{"compound": "NiAgIn2 intermetallic", "space_group": "P2/m", "method": "MACE-MPA-0 (machine-learned potential)", "bulk modulus B0 [GPa]": 73}
{"compound": "anhydrite (CaSO4)", "space_group": "Cmcm", "measured": "volume = 12.73 Å³/atom (diffraction)", "method": "PBEsol", "cell volume per atom [Å³ per atom]": 12.6}
{"compound": "AlB2N3", "space_group": "Fmm2", "method": "optB88-vdW", "cell volume per atom [Å³ per atom]": 10.1}
{"compound": "CdSnSeTe", "space_group": "P3m1", "method": "PBEsol", "enthalpy of formation [eV/atom]": -0.31}
{"compound": "famatinite-type Ga0.75Al0.25As", "system": "+0.5% biaxial strain in the (100) plane", "method": "GFN1-xTB (tight binding)", "strain energy Es [meV per atom]": 0.298, "half-trace of the in-plane stress tensor (compression negative) [GPa]": 0.408}
{"compound": "Na3TaS4", "space_group": "I-43m", "method": "LDA (VWN)", "harmonic average of the effective mass of holes over crystal directions [m_0]": 0.830}
{"compound": "AsGa2N3", "space_group": "Imm2", "system": "on the lattice of InGa2N3", "method": "MACE-MPA-0+D3(BJ) (machine-learned potential)", "remark": "without LO-TO splitting", "highest phonon wavenumber at q = 0 (without LO–TO splitting) [cm⁻¹]": 598}
{"compound": "BiSbS3", "system": "sheet, -0.75% uniaxial strain in its plane, at right angles to a shortest lattice vector", "method": "PBE", "remark": "doubtful", "E_vac − E_CBM [eV]": 5.24}
{"compound": "ordered Hf0.5Zr0.5O2", "space_group": "Pc", "system": "at 3 GPa", "method": "PBE", "effective mass of electrons [m_0]": 1.46}
{"compound": "Hf3TiO8", "space_group": "Cmmm", "system": "on the lattice of Hf3ZrO8", "method": "PBEsol", "remark": "without LO-TO splitting", "highest phonon wavenumber at q = 0 (without LO–TO splitting) [cm⁻¹]": 668}
{"compound": "Na2Ag2Cl3Br", "space_group": "Pmm2", "system": "+0.8% biaxial strain in the (001) plane", "method": "PBE0@PBE", "calculated band gap Eg [eV]": 4.41}
{"compound": "strontium lead zirconium oxide SrPbZr2O6", "space_group": "I-42m", "method": "PBEsol", "calculated band gap Eg [eV]": 3.34}
{"compound": "zirconium molybdenum sulfide ZrMoS4", "space_group": "P2/m", "method": "optB88-vdW", "average DOS within approximately ±0.2 eV of the Fermi level [states/eV per atom]": 0.706, "highest spin magnetic moment among all atomic sites [μB]": 0.000}
{"compound": "Al2O3", "space_group": "R3m", "system": "+2.4% uniaxial strain along [0001]", "method": "rigid-ion Morse (force field)", "lowest zone-center optical phonon frequency (negative if imaginary) [cm⁻¹]": 136.5}
{"compound": "FeNiF4", "space_group": "Cmmm", "method": "SevenNet-0 (machine-learned potential)", "lowest zone-center optical phonon frequency (negative if imaginary) [cm⁻¹]": 67.44}
{"compound": "yttrium indium aluminum nitride YInAlN3", "space_group": "P-3m1", "system": "P-3m1 order with 33% unlike pairs", "method": "PBE", "harmonic average of the effective mass of holes over crystal directions [m_0]": 0.651, "Hill shear modulus [GPa]": 82.28, "Young's modulus (Voigt–Reuss–Hill average) [GPa]": 213.6, "largest normal-mode wavenumber at the simulation cell's Brillouin-zone center [cm⁻¹]": 637.4, "total energy with respect to the P3m1-ordered phase [meV per atom]": 2.540, "polycrystalline Poisson's ratio ν (Hill average)": 0.298}
{"compound": "barium calcium zirconium oxide BaCaZr2O6", "space_group": "Amm2", "method": "MACE-MPA-0 (machine-learned potential)", "lowest zone-center optical phonon frequency (negative if imaginary) [cm⁻¹]": -93.07}
{"compound": "copper chromium oxide CuCrO2", "space_group": "C2/m", "system": "+2.4% uniaxial strain along [001], other dimensions held", "method": "PBEsol", "effective mass of electrons [m_0]": 0.91}
{"compound": "Ga2AlAs2Sb", "space_group": "I-4m2", "system": "-0.5% biaxial strain in the (001) plane", "method": "PBE", "strain perpendicular to the (001) plane [%]": 0.458}
{"compound": "ordered Sn0.25Ge0.75Br2", "space_group": "P-6m2", "method": "rev-vdW-DF2", "enthalpy of formation [eV/atom]": -0.74}
{"compound": "lutetium yttrium oxide LuYO3", "space_group": "P3m1", "method": "MACE-MPA-0 (machine-learned potential)", "Hill shear modulus [GPa]": 49.01, "Young's modulus (Voigt–Reuss–Hill average) [GPa]": 133.0, "C11 [GPa]": 263.8, "C12 [GPa]": 148.3, "C13 [GPa]": 104.1, "C33 [GPa]": 191.9}
{"compound": "molybdenum rhenium sulfide Mo3ReS8", "space_group": "P-6m2", "method": "HSE03", "calculated band gap Eg [eV]": 0.00}
{"compound": "SiHfSe4", "space_group": "Cmmm", "method": "PBEsol", "remark": "doubtful: it includes the strain energy of another functional's geometry", "enthalpy of formation [eV/atom]": -0.63}
{"compound": "rutile SnO2", "space_group": "P4_2/mnm", "system": "+3.6% shear strain between [001] and [100]", "measured": "unstrained SnO2 (P42/mnm): band gap = 3.5 eV (approximate)", "method": "HSE06@PBE", "calculated band gap Eg [eV]": 2.71}